DFT (PBEsol) run on Mg2PbGeSb4 (I-4) (remark: without LO-TO splitting) finished: highest optical phonon frequency at Γ = 262 cm^-1
r2SCAN meta-GGA run on IrRbSe2 (R-3m) (remark: without LO-TO splitting) finished: highest optical phonon frequency at Γ = 214 cm^-1
r2SCAN meta-GGA run on AlBiGaSb (Cc), [001]–[010] shear strain: +1.5% (remark: without LO-TO splitting) finished: highest optical phonon frequency at Γ = 309 cm^-1
MACE-MPA-0 (machine-learned potential) run on NTi2 (P-3m1), constrained to the Hf2N lattice (remark: without LO-TO splitting) finished: highest optical phonon frequency at Γ = 396 cm^-1
DFT (PBEsol) run on AgO4S (P-1), under biaxial strain of -3% in the (010) plane (remark: without LO-TO splitting) finished: highest optical phonon frequency at Γ = 1069 cm^-1; vs lab value: unstrained AgO4S (beta, monoclinic CuSO4-related, P21/c): highest zone-centre phonon 1184 cm⁻¹ (powder, Raman spectroscopy)
HSE06+D3 run on CO2 (R-3m) (remark: without LO-TO splitting) finished: highest optical phonon frequency at Γ = 2408 cm^-1; vs lab value: CO2 (alpha-CO2 (cubic), Pa-3): highest zone-centre phonon 2344 cm⁻¹ (film, 65 K, infrared transmission spectroscopy)
DFT (PBEsol) run on Ba2Ni3S5 (Cmmm) (remark: without LO-TO splitting) finished: highest optical phonon frequency at Γ = 411 cm^-1
r2SCAN meta-GGA run on CuNb5 (Cmmm) (remark: without LO-TO splitting) finished: highest optical phonon frequency at Γ = 221 cm^-1
DFT-LDA run on Ga3InP3Sb (R3m) (remark: without LO-TO splitting) finished: highest optical phonon frequency at Γ = 368 cm^-1
N12 run on HgNa2Se2 (I4/mmm) (remark: without LO-TO splitting) finished: highest optical phonon frequency at Γ = 253 cm^-1
MACE-MPA-0 (machine-learned potential) run on Se3Ti2 (R-3c), under biaxial strain of +0.5% in the (0001) plane (remark: without LO-TO splitting) finished: highest optical phonon frequency at Γ = 201 cm^-1
r2SCAN meta-GGA run on hexagonal-diamond Ge (P63/mmc), uniaxially strained by -2% along [1-100] (remark: without LO-TO splitting) finished: highest optical phonon frequency at Γ = 301 cm^-1; vs lab value: unstrained Ge (4-layer polytype, P63/mmc): highest zone-centre phonon 299 cm⁻¹ (powder, Raman)
SevenNet-l3i5 (machine-learned potential) run on AlIn3N5Sc (R3m), uniaxially strained by +3% along [1-100] (remark: without LO-TO splitting) finished: highest optical phonon frequency at Γ = 701 cm^-1
PET-OMAD-S (machine-learned potential) run on orthorhombic CuO2Sr, under biaxial strain of -3% in the (010) plane (remark: without LO-TO splitting) finished: highest optical phonon frequency at Γ = 638 cm^-1; vs lab value: unstrained CuO2Sr (Cmcm): highest zone-centre phonon 580 cm⁻¹ (single crystal, polarized far-infrared reflectivity fit)
HSE06 hybrid DFT run on TaNbPt2 (C2/m), +2.4% biaxial strain in the (001) plane (remark: without LO-TO splitting) finished: highest optical phonon frequency at Γ = 217 cm^-1
HSE12 run on AlOSc3 (P63/mmc) (remark: without LO-TO splitting) finished: highest optical phonon frequency at Γ = 590 cm^-1
PET-OMAD-S (machine-learned potential) run on Sr2PtZn (Amm2) (remark: without LO-TO splitting) finished: highest optical phonon frequency at Γ = 178 cm^-1
PET-OMat-S (machine-learned potential) run on Hf2N6Ti3Zr (C2/m), P = 3 GPa (remark: without LO-TO splitting) finished: highest optical phonon frequency at Γ = 559 cm^-1
r2SCAN meta-GGA run on AgCl3Mg (R-3), under biaxial strain of +1.5% in the (0001) plane (remark: without LO-TO splitting) finished: highest optical phonon frequency at Γ = 281 cm^-1
DFT-LDA run on GeTe2 (P-3m1), constrained to the SiTe2 lattice (remark: without LO-TO splitting) finished: highest optical phonon frequency at Γ = 130 cm^-1
r2SCAN meta-GGA run on O2S3Sb2Sr2 (C2/m), under biaxial strain of +1.2% in the (001) plane (remark: without LO-TO splitting) finished: highest optical phonon frequency at Γ = 644 cm^-1
DFT (PBEsol) run on K2NiF4-type Ca2O4Si, uniaxially strained by +0.8% along [110] (remark: without LO-TO splitting) finished: highest optical phonon frequency at Γ = 726 cm^-1
PET-OMat-S (machine-learned potential) run on NbMoGe2 (P3m1) (remark: without LO-TO splitting) finished: highest optical phonon frequency at Γ = 313 cm^-1
PET-OMat-S (machine-learned potential) run on MnV3 (Cmmm) (remark: without LO-TO splitting) finished: highest optical phonon frequency at Γ = 267 cm^-1
DFT (PBEsol) run on quaternary Heusler CoMnNiSn, under biaxial strain of +0.5% in the (001) plane (remark: without LO-TO splitting) finished: highest optical phonon frequency at Γ = 237 cm^-1
DFT-LDA run on LiPSr (P-6m2) (remark: without LO-TO splitting) finished: highest optical phonon frequency at Γ = 449 cm^-1
r2SCAN meta-GGA run on CsLuO2 (P63/mmc) (remark: without LO-TO splitting) finished: highest optical phonon frequency at Γ = 484 cm^-1
r2SCAN meta-GGA run on F4SrZn (I41/a) (remark: without LO-TO splitting) finished: highest optical phonon frequency at Γ = 478 cm^-1
DFT (PBEsol) run on CdSe2Sn2Te (P3m1), under biaxial strain of +3% in the (0001) plane (remark: without LO-TO splitting) finished: highest optical phonon frequency at Γ = 140 cm^-1
r2SCAN meta-GGA run on CuSi2Zr (P4/nmm) (remark: without LO-TO splitting) finished: highest optical phonon frequency at Γ = 360 cm^-1
DFT (PBEsol) run on CsSbZn (R3m) (remark: without LO-TO splitting) finished: highest optical phonon frequency at Γ = 199 cm^-1
vdW-DF2 run on Cd3SSe4Zn2 (Imm2), under biaxial strain of +1.5% in the (001) plane (remark: without LO-TO splitting) finished: highest optical phonon frequency at Γ = 255 cm^-1